tetragonal hafnium oxide(100) slab, 3.5 Å film by DFT (PBE) -> calculated band gap 4.0 eV; vs lab value: bulk HfO2 (monoclinic, P21/c): band gap = 6.0 eV (approximate)
N3NbTiV in C2 by rSCAN -> calculated band gap 0.0 eV
ordered Sn0.5Ge0.5S0.25Se0.75 in Pm, sheet, 1 layer by hybrid DFT (HSE06) -> calculated band gap 1.4 eV
monoclinic ZrO2 in P21/c by DFT (r2SCAN) -> calculated band gap 4.1 eV; vs lab value: band gap = 5.3 eV
MnP-type tungsten phosphide(100) slab, 8.5 Å film by vdW-DF-C09 -> calculated band gap 0.0 eV; vs lab value: bulk WP (B31, Pnma): band gap = 0 eV (a metal, no gap)
HfSSe in P2/m, sheet, 1 layer by HSE06@PBE -> calculated band gap 1.4 eV
Lu2S3 in R-3c, (0001) surface, 12.0 Å film by HSE06@PBE -> calculated band gap 3.4 eV; vs lab value: bulk Lu2S3 (R-3c): band gap = 3.44 eV (295 K, optical absorption edge)
ordered CdSe0.25S0.5Te0.25 in Pm by PW91 -> calculated band gap 0.3 eV
ordered GeSe0.75Te0.25 in Cmc21, sheet, 1 layer by HSE06@PBE -> calculated band gap 1.3 eV
AlNb2 in P63/mmc by DFT (PBEsol) -> calculated band gap 0.0 eV; vs lab value: AlNb2 (P42/mnm): band gap = 0 eV (a metal, no gap)
Al2LiRh(110) slab in Fm-3m, 10.6 Å film by DFT (PBEsol) -> calculated band gap 0.0 eV
ordered Hf0.5Ti0.5N(100) slab in P4/nmm, 7.8 Å film by rev-vdW-DF2 -> calculated band gap 0.0 eV
rock-salt lead telluride by hybrid DFT (HSE06) -> calculated band gap 1.2 eV; vs lab value: band gap = 0.32 eV (rock salt, 300 K)
Li2NbBiO6 in R-3 by HSE06@PBE -> calculated band gap 2.8 eV
ordered W0.2Mo0.8(010) slab in Fmmm, 8.9 Å film by DFT (PBE) -> calculated band gap 0.0 eV
β-Si3N4 in P63/m by DFT (PBEsol) -> calculated band gap 4.1 eV; vs lab value: Si3N4 (amorphous): band gap = 5.0 eV (298 K)
AlGa3As4 in Cm, (010) surface, 4.0 Å film by DFT (LDA) -> calculated band gap 1.8 eV; vs lab value: Ga0.75Al0.25As (alloy, F-43m): band gap = 1.81 eV (film, 300 K, direct, reflectivity)
CdHg2Zn3Se6 in Cm, (010) surface, 12.7 Å film by HSE06@PBE -> calculated band gap 1.6 eV
Al5Sb2As3 in Cm by PBE0@PBE -> calculated band gap 2.2 eV
Co2GaAl2 in P3m1, (11-20) surface, 4.0 Å film by DFT (PBEsol) -> calculated band gap 0.0 eV
CdP2S6Sn in R-3, sheet, 3 layers by PBE+D2 -> calculated band gap 1.6 eV
Mo6W(100) slab in C2/m, 9.0 Å film by DFT (PBE) -> calculated band gap 0.0 eV
Co2Ge2La in I4/mmm by DFT (PBEsol) -> calculated band gap 0.0 eV
GeN2OSi in P21 by GW (G₀W₀@PBE) -> calculated band gap 5.9 eV
Fe2AlO4 spinel in Fd-3m by DFT (PBE) -> calculated band gap 0.0 eV
vulcanite (copper monotelluride), sheet, 1 layer by PBE+D3 -> calculated band gap 0.0 eV
Mg2O3Zn(10-10) slab in P-3m1, 10.4 Å film by hybrid DFT (HSE06) -> calculated band gap 1.2 eV
fluorite-type barium fluoride(111) slab, 10.9 Å film by hybrid DFT (HSE06) -> calculated band gap 7.8 eV; vs lab value: bulk BaF2 (Fm-3m): band gap = 10.5 eV
Pb7S6Se(100) slab in C2/m, 8.6 Å film by DFT (r2SCAN) -> calculated band gap 1.0 eV
Ba2AlTaO6 (barium aluminum tantalate) in P4/mmm by DFT (PBE) (remark: doubtful) -> calculated band gap 1.0 eV
TiWCN in P3m1, (11-20) surface, 7.2 Å film by DFT (PBEsol) -> calculated band gap 0.0 eV
ordered Ga0.5Al0.5As0.5P0.5(010) slab in Cm, 5.9 Å film by DFT (PBE) -> calculated band gap 0.4 eV